Simulation summary

VSn2Se6 (vanadium tin selenide) (C2/m), 2D sheet, N = 2 layers | LDA | magnetic moment 0.10 μB per atom
B2Ba2CoO6 (C2/m), (100)-oriented surface, 12.5 Å slab | HSE06 (remark: not the ground state) | magnetic moment 0.27 μB per atom
PdNi3 intermetallic (C2/m), (010)-oriented surface, 7.7 Å slab | PBEsol | magnetic moment 0.63 μB per atom
MgMnSi (P4/nmm), (100) surface, 7.6 Å film | HSE06 (remark: doubtful: the result may owe much to the strain of another method's geometry) | magnetic moment 1.25 μB per atom
TiAu2Al (P4/mmm) | LDA | magnetic moment 0.00 μB per atom
CoNi5 intermetallic (P4/mmm) | MS-B86bl | magnetic moment 0.88 μB per atom
MnRhCoGa intermetallic (F-43m), (110)-oriented surface, 6.2 Å slab | HSE06 | magnetic moment 1.50 μB per atom
NbCr (Pm-3m), (110) surface, 6.5 Å film | HSE06 | magnetic moment 0.94 μB per atom
LiFeAl2O6 (lithium iron aluminum oxide) (C2/m), (010)-oriented surface, 16.8 Å slab | HISS (remark: not the ground state) | magnetic moment 0.30 μB per atom
Zr2CrN3 (zirconium chromium nitride) (Immm) | r2SCAN | magnetic moment 0.44 μB per atom
W2MoVO8 (Cmm2), (010) surface, 6.8 Å film | PBEsol | magnetic moment 0.06 μB per atom
TbAgTe2 (terbium silver telluride) (P-42_1m), (100)-oriented surface, 3.5 Å slab | PBEsol+SOC (remark: not the ground state) | magnetic moment 1.46 μB per atom
LiVF4 (lithium vanadium fluoride) (Cmmm), (100)-oriented surface, 9.6 Å slab | WC | magnetic moment 0.33 μB per atom
Cr2CoNi5 intermetallic (I4/mmm) | PBEsol (remark: doubtful) | magnetic moment 0.41 μB per atom
C2Cr4PZn (P-6m2), (11-20)-oriented surface, 4.3 Å slab | LDA | magnetic moment 0.27 μB per atom
Mn2Co3Al intermetallic (Cmmm), (100)-oriented surface, 7.9 Å slab | PBEsol | magnetic moment 1.38 μB per atom
AsCCr3 (Cmcm), (110)-oriented surface, 8.4 Å slab | PBEsol (remark: not the ground state; doubtful) | magnetic moment 0.35 μB per atom
K2VBr6 (potassium vanadium bromide) (C2/m) | WC | magnetic moment 0.11 μB per atom
potassium hexabromoosmate(IV) (C2/m), (110)-oriented surface, 5.9 Å slab | r2SCAN | magnetic moment 0.22 μB per atom
lacunar spinel GaSe8V4 (F-43m) | PBEsol | magnetic moment 0.38 μB per atom [measured: GaSe8V4 (rhombohedral distorted lacunar spinel, R3m): saturation moment per atom = 0.06538 μB (1.8 K, SQUID magnetometry)]
MnFe3CoNi intermetallic (P4mm) | PBEsol (remark: doubtful) | magnetic moment 1.01 μB per atom
ZrCr3Mo3P4 (zirconium chromium molybdenum phosphide) (P-6m2) | r2SCAN | magnetic moment 0.75 μB per atom
ordered Ta0.5Nb0.5Co2Al (P4/mmm) | optPBE-vdW | magnetic moment 0.50 μB per atom
CsUAuTe3 (Cmcm), (110) surface, 8.4 Å film | r2SCAN | magnetic moment 0.33 μB per atom